DFT results

r2SCAN meta-GGA run on tetragonal WSi2 [I4/mmm] finished: mean atomic volume = 13 Å3/atom [expt.: volume = 13.48 Å³/atom (diffraction)]
r2SCAN+rVV10 run on P2/c InNbO4(010) on R-3c Al2O3(01-12) finished: interface separation energy = 2.34 J m⁻², d_min (film–substrate) = 1.88 Å, dipole potential step across the interface = -0.692 eV
r2SCAN+rVV10 run on cubic CaS(100) covered by tetragonal ThOS(001), fit 2 finished: interface separation energy = 0.336 J m⁻², d_min (film–substrate) = 3.31 Å, dipole potential step across the interface = 0.113 eV
r2SCAN meta-GGA run on a-HfO2 with a Ru3W metal gate (remark: a learned potential made the glass; this method failed a lab check: effective work function on HfO₂) finished: gate electrode EWF = 4.33 eV